First-principles data

TiSi₂C₃ (P3m1) / PBEsol (remark: without LO-TO splitting) / highest phonon wavenumber at q = 0 (without LO–TO splitting): 819 cm^-1
Ba₂ZnF₆ (P3̄m1) / r2SCAN+D4 (remark: without LO-TO splitting) / highest phonon wavenumber at q = 0 (without LO–TO splitting): 455 cm^-1
HfPtGe (P6̄2m) / PET-MAD-S 1.6 (machine-learned potential) (remark: without LO-TO splitting) / highest phonon wavenumber at q = 0 (without LO–TO splitting): 250 cm^-1
ScCuSe₂ (C2/m) / PBEsol (remark: without LO-TO splitting) / highest phonon wavenumber at q = 0 (without LO–TO splitting): 267 cm^-1
NaCuHgSnSe4 (I-4), -1.2% biaxial strain in the (110) plane / r2SCAN (remark: without LO-TO splitting) / highest phonon wavenumber at q = 0 (without LO–TO splitting): 238 cm^-1
Rb₂AuI (R3m) / PBEsol (remark: without LO-TO splitting) / highest phonon wavenumber at q = 0 (without LO–TO splitting): 89 cm^-1
MoNi2 (Cmcm), on the lattice of MoRh2 / r2SCAN (remark: without LO-TO splitting) / highest phonon wavenumber at q = 0 (without LO–TO splitting): 198 cm^-1
Ir₃CuAl₄ (P4/mmm) / PBEsol (remark: without LO-TO splitting) / highest phonon wavenumber at q = 0 (without LO–TO splitting): 436 cm^-1
HfTiNb₂Ge₂ (I4mm) / PET-MAD-S 1.6 (machine-learned potential) (remark: without LO-TO splitting) / highest phonon wavenumber at q = 0 (without LO–TO splitting): 276 cm^-1
BaGeAs2O8 (C2/m), +1% biaxial strain in the (001) plane / SevenNet-l3i5+D3(BJ) (machine-learned potential) (remark: without LO-TO splitting) / highest phonon wavenumber at q = 0 (without LO–TO splitting): 878 cm^-1
CaPtGeSi₂ (I4mm), lattice parameters set to CaNiGeSi₂ values / HSE06 (remark: without LO-TO splitting) / highest phonon wavenumber at q = 0 (without LO–TO splitting): 403 cm^-1
Rb₂AgAuTe₂ (P6̄m2) / PET-MAD-S 1.6+D3(BJ) (machine-learned potential) (remark: without LO-TO splitting) / highest phonon wavenumber at q = 0 (without LO–TO splitting): 144 cm^-1
Ga₅PSb₄ (R3m), lattice parameters set to In₅PSb₄ values / PBEsol (remark: without LO-TO splitting) / highest phonon wavenumber at q = 0 (without LO–TO splitting): 270 cm^-1
Mg₂HgZn₅Se₈ (P3m1), +3% strain applied along the [112̄0] axis / HSE06 (remark: without LO-TO splitting) / highest phonon wavenumber at q = 0 (without LO–TO splitting): 330 cm^-1
LaYCu2O2Te2 (P4mm) / r2SCAN (remark: without LO-TO splitting) / highest phonon wavenumber at q = 0 (without LO–TO splitting): 443 cm^-1
Rb₂TeO₃ (P321), (0001) in-plane biaxial strain of +1.5%, no out-of-plane cell relaxation / r2SCAN (remark: without LO-TO splitting) / highest phonon wavenumber at q = 0 (without LO–TO splitting): 762 cm^-1
CdSbO₂F (P2₁/m) / rVV10 (remark: without LO-TO splitting) / highest phonon wavenumber at q = 0 (without LO–TO splitting): 616 cm^-1
ZnHg₂SSe₂ (Cmc2₁) / r2SCAN (remark: without LO-TO splitting) / highest phonon wavenumber at q = 0 (without LO–TO splitting): 301 cm^-1
SnB₂TiS₆ (R3̄) / r2SCAN (remark: without LO-TO splitting) / highest phonon wavenumber at q = 0 (without LO–TO splitting): 812 cm^-1
IrAl₅ (Pmmm), +2.4% equibiaxial strain in (010) / r2SCAN (remark: without LO-TO splitting) / highest phonon wavenumber at q = 0 (without LO–TO splitting): 394 cm^-1
YScGa2N4 (C2/m), on the lattice of YScIn2N4 / r2SCAN (remark: without LO-TO splitting) / highest phonon wavenumber at q = 0 (without LO–TO splitting): 579 cm^-1
AuAg₂ (C2/m), -2.25% equibiaxial strain in (001) / r2SCAN (remark: without LO-TO splitting) / highest phonon wavenumber at q = 0 (without LO–TO splitting): 169 cm^-1
MgHgZn₂S₄ (R3m), +2.4% equibiaxial strain in (0001) / HSE06 (remark: without LO-TO splitting) / highest phonon wavenumber at q = 0 (without LO–TO splitting): 370 cm^-1
Ni₂B (I4/mcm) / PET-OMAD-S (machine-learned potential) (remark: without LO-TO splitting) / highest phonon wavenumber at q = 0 (without LO–TO splitting): 495 cm^-1
CsSnGaF₆ (P1), -3.6% strain along the [001] axis, no transverse cell relaxation / r2SCAN (remark: doubtful; without LO-TO splitting) / highest phonon wavenumber at q = 0 (without LO–TO splitting): 573 cm^-1
AlScN₂ (C2/m), -3% equibiaxial strain in (100) / r2SCAN (remark: without LO-TO splitting) / highest phonon wavenumber at q = 0 (without LO–TO splitting): 830 cm^-1
Mo₃N₂ (R3̄m) / PBEsol (remark: without LO-TO splitting) / highest phonon wavenumber at q = 0 (without LO–TO splitting): 600 cm^-1
Hf3N4 (Fd-3m) / r2SCAN (remark: without LO-TO splitting) / highest phonon wavenumber at q = 0 (without LO–TO splitting): 829 cm^-1
YCsO₂ (P6₃/mmc) / PBEsol (remark: without LO-TO splitting) / highest phonon wavenumber at q = 0 (without LO–TO splitting): 506 cm^-1
GaIn₆N₂As₅ (R3m) / PET-OMat-S (machine-learned potential) (remark: without LO-TO splitting) / highest phonon wavenumber at q = 0 (without LO–TO splitting): 536 cm^-1
wurtzite AlSb (P6₃mc), -0.75% equibiaxial strain in (0001) / r2SCAN (remark: without LO-TO splitting) / highest phonon wavenumber at q = 0 (without LO–TO splitting): 328 cm^-1; vs measured: unstrained AlSb (F-43m): highest zone-centre phonon = 319 cm⁻¹ (infrared reststrahlen reflectivity)
Zr2AuAg (Cmmm) / r2SCAN (remark: without LO-TO splitting) / highest phonon wavenumber at q = 0 (without LO–TO splitting): 207 cm^-1